MACE-MPA-0 (machine-learned potential) predicts that AlGa<sub>2</sub>PAs<sub>2</sub> (Pm) has a formation energy of -0.43 eV per atom.
r2SCAN meta-GGA predicts that SnSi<sub>3</sub>O<sub>8</sub> (P3) (+3% (0001) biaxial strain) (remark: doubtful) has a hole mass (harmonic mean over directions) of 1.624 m_e.
r2SCAN meta-GGA gives AgCsO (I4/mmm) a hole mass (harmonic mean over directions) of 2.430 m_e.
DFT (PBE) predicts that cubic perovskite SnCaO<sub>3</sub> has a density of 5.107 g/cm³, a mean distance to the nearest neighbour of 2.202 Å, a lattice constant a of 4.066 Å and a mean distance from the Sn site to its 6 nearest neighbours of 2.033 Å. Experiment gives it a = 3.945 Å (diffraction). Experiment gives SnCaO3 (perovskite type, Pnma) a density of 5.572 g/cm³ (X-ray cell volume).
r2SCAN meta-GGA gives MgCdS2 (P3m1) a calculated band gap of 2.49 eV.
DFT-LDA predicts that a two-dimensional (2D) nanosheet of CrCoCl<sub>6</sub> (uniaxial Δa/a<sub>0</sub> = +4% at fixed transverse dimensions, with a the shortest lattice vector) has an ionization potential of 6.38 eV.
r2SCAN meta-GGA predicts that a sheet of BiAs2SbSe3Te3 (remark: doubtful) has an electron affinity of 4.63 eV.
PBE+D3(BJ) predicts that rock-salt LuS (-1% (110) biaxial strain) (remark: doubtful: the k-mesh, or the interpolation on it, may be too coarse) has a density of states within about 0.2 eV of the Fermi level of 0.398 states/eV per atom and a mean Fermi velocity of 9.542 10⁵ m/s.
PBE+D3(BJ) gives Hf<sub>4</sub>S<sub>7</sub>Se (P3m1) a lowest optical phonon at the zone centre (negative if imaginary) of 57.50 cm⁻¹.
AM05 gives Y<sub>3</sub>GeN<sub>3</sub>O<sub>2</sub> (Fmm2) (remark: doubtful: it includes the strain energy of another functional's geometry) a formation energy of -1.86 eV per atom.
r2SCAN meta-GGA gives Al<sub>3</sub>Cu<sub>2</sub>Ir (Fmm2) a lattice constant a of 4.610 Å, a lattice constant b of 8.296 Å, a lattice constant c of 8.594 Å, a density of 8.090 g/cm³, a mean distance to the nearest neighbour of 2.416 Å and a shortest distance from Cu to its first shell of neighbours of 2.305 Å.
DFT (PBEsol) predicts that AgBSi (P6<sub>3</sub>/mmc) (at p = 10 GPa) has a lattice constant a of 3.378 Å, a lattice constant c of 7.733 Å, a density of 6.378 g/cm³, a mean distance to the nearest neighbour of 2.216 Å, a shortest distance from Si to its first shell of neighbours of 1.950 Å and a longest distance from Si to its first shell of neighbours of 1.950 Å.
HSE06 hybrid DFT gives ZrHfS<sub>4</sub> (P-3m1) a calculated smallest direct gap of 2.418 eV.
DFT (PBE) gives BaPbSn2O6 (P4/mmm) (P4/mmm order with 33% unlike pairs) a volume of 14.4 Å³ per atom.
GFN1-xTB (tight binding) gives In<sub>2</sub>PAs (P-4m2) (+1.6% (110) biaxial strain) a lowest optical phonon at the zone centre (negative if imaginary) of 36.73 cm⁻¹.
PBEsol+U gives cubic perovskite NiKF<sub>3</sub> (Pm-3m) (+1.5% (001) biaxial strain) (remark: not the ground state; without LO-TO splitting) a highest zone-center phonon frequency of 496 cm⁻¹. In experiments on unstrained NiKF3 (cubic perovskite, Pm-3m), the highest zone-centre phonon is 446 cm⁻¹ (infrared-active stretching mode, infrared spectroscopy).
DFT (PBE) predicts that sulvanite-type Cu3NbS4 (P-43m) has a formation energy of -0.63 eV per atom.
DFT-LDA predicts that NaSb (P6<sub>3</sub>/mmc) (initial structure: NiAs type) (remark: doubtful) has a density of states within about 0.2 eV of the Fermi level of 0.493 states/eV per atom and a mean Fermi velocity of 3.421 10⁵ m/s.
PET-MAD-S 1.6 (machine-learned potential) gives HfSiO<sub>4</sub> (R-3m) (-1.5% (0001) biaxial strain) a volume of 22.6 Å³ per atom. Experimentally, unstrained HfSiO4 (I41/amd) has a volume of 10.73 Å³/atom (diffraction).
LAK predicts that fcc Ti (-1.5% (110) biaxial strain) has a density of states within about 0.2 eV of the Fermi level of 1.404 states/eV per atom and a mean Fermi velocity of 3.607 10⁵ m/s.
PET-OMat-S (machine-learned potential) gives CuRh (Pm-3m) a volume of 13.1 Å³ per atom.
CHGNet 0.3.0 (machine-learned potential) predicts that L12 Pt3Mn (Pm-3m) (on the lattice of Pt3Zn) has a longitudinal speed of sound in a polycrystal of 3.216 km/s, a transverse speed of sound in a polycrystal of 1.133 km/s and an elastic Debye temperature of 154.6 K.
optB88-vdW gives ReWS<sub>2</sub>Se<sub>2</sub> (P-6m2) (at p = 2 GPa) a spin polarisation near the Fermi level of -12.82 % and a largest spin moment on one atom of 0.317 μB.
GW (G₀W₀@PBE) gives cubic perovskite TiSrO<sub>3</sub> a calculated smallest direct gap of 3.670 eV. In experiments on it, the smallest direct gap is 3.75 eV (cubic perovskite, Γ-Γ).
HSE03 predicts that a sheet of Mo3Se5S (remark: doubtful) has an electron affinity of 4.04 eV.
DFT (PBEsol) gives Cd<sub>2</sub>SSe (P3m1) (+0.75% (0001) biaxial strain) a calculated band gap of 0.65 eV.
MACE-MPA-0 (machine-learned potential) gives Sn<sub>4</sub>CdS<sub>5</sub> (I4/mmm) (+1.5% (001) biaxial strain, out-of-plane dimension fixed) an energy relative to the unstrained cell of 3.461 meV/atom and a mean in-plane stress, positive in tension of 1.379 GPa.
DFT (PBEsol) predicts that Al<sub>2</sub>CuNi (P4/mmm) (remark: without LO-TO splitting) has a highest zone-center phonon frequency of 361 cm⁻¹.
PET-OMAD-S+D3(BJ) (machine-learned potential) predicts that W<sub>2</sub>ZnMgO<sub>8</sub> (P2) has a volume of 10.8 Å³ per atom.
PW91 predicts that LiNa<sub>4</sub>Br<sub>5</sub> (I4/mmm) (+1% strain applied along the [001] axis) has a calculated smallest direct gap of 4.056 eV.
DFT (PBEsol) gives In3SbAs2 (P3m1) a density of 5.619 g/cm³, a mean distance to the nearest neighbour of 2.665 Å, a lattice constant a of 4.410 Å, a lattice constant c of 10.81 Å and a mean distance from the In site to its 4 nearest neighbours of 2.703 Å.
BLYP gives SnSiGe<sub>2</sub> (Cm) a calculated band gap of 0.00 eV.